Simulation summary

[r2SCAN+U+rVV10] KScCrBr6 in C2/c: magnetic polarization J = 0.16 T
[r²SCAN] Fe3Co5 in Fmmm: magnetic polarization J = 2.34 T, electron spin polarisation at ε_F = -54 %
[r2SCAN+U] K2MnSi4O10 in P-1: magnetic polarization J = 0.24 T
[r²SCAN] Ti6TaFe5 in Immm: magnetic polarization J = 0.27 T, electron spin polarisation at ε_F = -28 %
[r²SCAN] Ti4VH10 in I4/m: magnetic polarization J = 0.29 T, electron spin polarisation at ε_F = 25 %
[r2SCAN+U] KCr(SO4)2 in P-3: magnetic polarization J = 0.22 T; vs measured: saturation moment per atom 0.25 μB (powder, 1.8 K, magnetisation against field)
[r2SCAN+rVV10] K3Ca2US6 in C2/m: magnetic polarization J = 0.038 T
[r2SCAN+U] Cs2KWF6 in R-3m: magnetic polarization J = 0.17 T
[r2SCAN+U] Ca8Mn6Ti2O23 in Pmm2: magnetic polarization J = 0.023 T, electron spin polarisation at ε_F = -8 %
[r2SCAN+U+rVV10] Rb2NaNiCl6 in P-3m1: magnetic polarization J = 0.045 T, electron spin polarisation at ε_F = 100 %
[r2SCAN+U+rVV10] V3OF11 in P1: magnetic polarization J = 0.064 T
[r²SCAN] SrMgAmRuO6 in Pc: magnetic polarization J = 0.29 T
[r²SCAN] Fe5CoSi2 in P-4m2: magnetic polarization J = 1.62 T, electron spin polarisation at ε_F = -27 %
[r²SCAN] Rb2AmP4O12 in I-4: magnetic polarization J = 0.27 T
[r2SCAN+U] Na2Ca2NpO6 in C2/m: magnetic polarization J = 0.071 T
[r2SCAN+U] Ca9Y3Co4O24 in P1: magnetic polarization J = 0.21 T
[r²SCAN] Zr6PtIn in Pm-3: magnetic polarization J = 0.022 T, electron spin polarisation at ε_F = 0.0 %
[r2SCAN+U] Ca2FeNpO6 in P-1: magnetic polarization J = 0.45 T
[r2SCAN+rVV10] C24H36N2NiO8 in P1: magnetic polarization J = 0.038 T
[r2SCAN+rVV10] NpSb in Fm-3m: magnetic polarization J = 0.74 T, electron spin polarisation at ε_F = 50 %
[r²SCAN] Ti2CoNi9 in P4/mmm: magnetic polarization J = 0.38 T, electron spin polarisation at ε_F = -81 %
[r²SCAN] Y12Co6Te in Im-3: magnetic polarization J = 0.049 T, electron spin polarisation at ε_F = 56 %
[r²SCAN] U4Tc7Ge6 in Im-3m: magnetic polarization J = 0.11 T, electron spin polarisation at ε_F = 31 %
[r2SCAN+U] CH3CeO7S in P43: magnetic polarization J = 0.081 T
[r²SCAN] L10 NiCu in P4/mmm: magnetic polarization J = 0.20 T, electron spin polarisation at ε_F = -57 %